| compound | space group | case | functional | remark | calculated band gap [eV] | measured |
|---|---|---|---|---|---|---|
| FePb2TaO6 | Fm-3m | - | HSE03 | not the ground state | 2.51 | - |
| monoclinic MgSnZn2O4 | No. 12 | at 12 GPa | SCAN | - | 0.51 | - |
| monoclinic GaAlO3 | - | - | GLLB-SC | - | 5.88 | GaAlO3 (alloy, R-3c): band gap = 6.45 eV (film, XPS energy-loss onset) |
| AlAsO4 | P3121 | - | HSE03 | - | 5.43 | - |
| cubic SrSnO3 | - | at 5 GPa | HSE06@PBE | - | 3.53 | SrSnO3 (Pnma) at ambient pressure: band gap = 4.0 eV (approximate value) |
| trigonal MgGeN2 | No. 156 | - | HSE03 | - | 1.00 | MgGeN2 (Pna21): band gap = 4.28 eV (film, optical transmittance) |
| TaNb3P4 | P1 | Cm order | HSEsol | - | 0.00 | - |
| orthorhombic TiSiO4 | No. 65 | -3% biaxial strain in the (001) plane | DFT (PBE) | - | 1.23 | - |
| monoclinic Li3Ni4NbO8 | No. 12 | no spin | TPSS | - | 0.00 | - |
| spinel ZnGa2O4 | No. 227 | +2% uniaxial strain along [111] | HSE06@PBE | - | 4.16 | - |
| ZrTiO4 | I-4m2 | on the lattice of HfZrO4 | GW (G₀W₀@PBE) | - | 3.62 | unstrained ZrTiO4 (alloy, Pbcn): band gap = 3.65 eV (diffuse reflectance at room temperature) |
| monoclinic HfSSe | No. 11 | +1.6% uniaxial strain along [001], other dimensions held | GW (G₀W₀@PBE) | - | 1.35 | - |
| smithsonite (ZnCO3) | - | - | HSE06@PBE | - | 5.63 | - |
| cubic Ca2SbPO6 | No. 225 | at 4 GPa | DFT (PBE) | - | 2.00 | - |
| MgCdCl4 | - | sheet | revPBE+D3(BJ) | - | 4.54 | - |
| orthorhombic SnWO5 | No. 38 | - | HSEsol | - | 1.18 | - |
| rhombohedral LiBi6Se8 | No. 148 | - | vdW-DF-cx | - | 0.00 | - |
| trigonal Al4TeSe2S | No. 157 | - | PBE0@PBE | - | 2.37 | - |
| trigonal In5GaN6 | No. 157 | +2% uniaxial strain along [1-100] | PBE+D3 | doubtful: the gap is so narrow that the bands may be crossed or inverted | 0.07 | - |
| BaCaNb2O6 | Amm2 | - | DFT (PBE) | - | 0.00 | - |
| tetragonal SnCdS2 | No. 99 | at 2 GPa | vdW-DF | - | 0.00 | - |
| tetragonal CaPbNb2O6 | No. 123 | - | DFT (PBEsol) | - | 0.00 | - |
| beta-Mg3As2 | No. 164 | - | HSEsol | - | 1.49 | Mg3As2 (cubic, Ia-3): band gap = 2.6 eV |
| cubic AlInGa6Sb8 | No. 216 | - | LAK | - | 0.58 | - |